Computed values

[HSE12s] orthorhombic Pb3Si3Ge2 (Pmm2): average DOS within approximately ±0.4 eV of the Fermi level = 0.177 states/eV per atom, largest normal-mode wavenumber at the simulation cell's Brillouin-zone center = 367.6 1/cm, ΔE_mix vs. Pmm2 Pb3Ge5 and Pmm2 Pb3Si5 = 17.71 meV per atom
[DFT (PBEsol)] tetragonal Zn2LaBaSr8 (I4/mmm): average DOS within approximately ±0.4 eV of the Fermi level = 1.313 states/eV per atom, Voigt–Reuss–Hill shear modulus = 9.26 GPa, VRH Young's modulus = 23.21 GPa, largest normal-mode wavenumber at the simulation cell's Brillouin-zone center = 115.9 1/cm, ΔE_mix vs. P4/mmm Sr4LaZn and P4/mmm Sr4BaZn = 21.90 meV per atom, Poisson's ratio (Hill) = 0.253
[DFT (PBEsol)] trigonal Ru9W2Mo (P-3m1): average DOS within approximately ±0.4 eV of the Fermi level = 0.891 states/eV per atom, Voigt–Reuss–Hill shear modulus = 187.0 GPa, VRH Young's modulus = 473.2 GPa, elastic modulus C11 = 625.8 GPa, elastic modulus C12 = 213.0 GPa, elastic modulus C13 = 170.5 GPa
[TASK] hcp cobalt metal: average DOS within approximately ±0.4 eV of the Fermi level = 0.768 states/eV per atom, electron spin polarization in an energy window around EF = -70.90 %, largest atomic spin magnetic moment = 1.775 Bohr magnetons [experimental value: ordered moment 1.71 μB (powder, for Co)]
[DFT (PBEsol)] monoclinic ordered SrZn0.5Cd1.5AlSi (C2): average DOS within approximately ±0.4 eV of the Fermi level = 0.245 states/eV per atom
[SOGGA] trigonal ordered HfS0.6SeTe0.4 (P3m1): average DOS within approximately ±0.4 eV of the Fermi level = 0.215 states/eV per atom
[AM05] trigonal Al2TiRu3 (P-3m1): average DOS within approximately ±0.4 eV of the Fermi level = 0.639 states/eV per atom, ΔE_mix vs. Pm-3m RuAl and Pm-3m RuTi = -52.25 meV per atom
[DFT-LDA] La6As2PSb3 (C2/m): average DOS within approximately ±0.4 eV of the Fermi level = 0.223 states/eV per atom
[BLYP] orthorhombic Ga2HfLa (Cmmm): average DOS within approximately ±0.4 eV of the Fermi level = 0.831 states/eV per atom
[DFT (PBEsol)] triclinic In6N2P2SbAs (P1): average DOS within approximately ±0.4 eV of the Fermi level = 0.090 states/eV per atom, ΔE_mix vs. Cm In3NPAs and Cm In3NPSb = 5.767 meV per atom
[DFT (PBEsol)] CaMgRh2N2 (Fmmm): average DOS within approximately ±0.4 eV of the Fermi level = 0.400 states/eV per atom
[WC] orthorhombic Ni2VNb (Imma): average DOS within approximately ±0.4 eV of the Fermi level = 0.875 states/eV per atom
[HSE06 hybrid DFT] orthorhombic Sn4In4AgCu (Amm2): average DOS within approximately ±0.4 eV of the Fermi level = 0.402 states/eV per atom
[OFR2] hexagonal ScLu3B8 (P6/mmm), +2% biaxial strain parallel to (11-20), zero out-of-plane strain: average DOS within approximately ±0.4 eV of the Fermi level = 0.288 states/eV per atom, strain energy = 12.11 meV per atom, average in-plane stress (σxx + σyy)/2 (tensile > 0) = 8.753 GPa
[optB86b-vdW] tetragonal CoAl2 (P4/mmm): average DOS within approximately ±0.4 eV of the Fermi level = 0.447 states/eV per atom
[DFT (PBEsol)] rhombohedral GaIn6NAs6 (R3m): average DOS within approximately ±0.4 eV of the Fermi level = 0.111 states/eV per atom
[HSE06 hybrid DFT] rhombohedral Zn3RuCdCa (R3m): average DOS within approximately ±0.4 eV of the Fermi level = 0.269 states/eV per atom, largest normal-mode wavenumber at the simulation cell's Brillouin-zone center = 251.6 1/cm
[HISS] monoclinic NbBaP2O8 (C2/m) (remark: doubtful: a missing or small moment may come from starting with too little spin, or none): average DOS within approximately ±0.4 eV of the Fermi level = 0.178 states/eV per atom
[r2SCAN meta-GGA] orthorhombic Sn2RhIr3Ti2 (C222): average DOS within approximately ±0.4 eV of the Fermi level = 0.399 states/eV per atom, largest normal-mode wavenumber at the simulation cell's Brillouin-zone center = 306.4 1/cm, ΔE_mix vs. I4/mmm TiRh2Sn and I4/mmm TiIr2Sn = -5.061 meV per atom
[AM05] trigonal Ti4W2C5Si (P3m1): average DOS within approximately ±0.4 eV of the Fermi level = 0.542 states/eV per atom
[OFR2] triclinic W8TiTa (P-1): average DOS within approximately ±0.4 eV of the Fermi level = 0.509 states/eV per atom
[DFT-LDA] tetragonal ordered Ba0.5Sr0.5Mg (P4/mmm): average DOS within approximately ±0.4 eV of the Fermi level = 0.911 states/eV per atom
[SG4] orthorhombic AlZnCuNi (Cmm2): average DOS within approximately ±0.4 eV of the Fermi level = 0.362 states/eV per atom
[MS1] orthorhombic Al3Cu2Mn (Cmmm): average DOS within approximately ±0.4 eV of the Fermi level = 0.318 states/eV per atom, largest atomic spin magnetic moment = 2.200 Bohr magnetons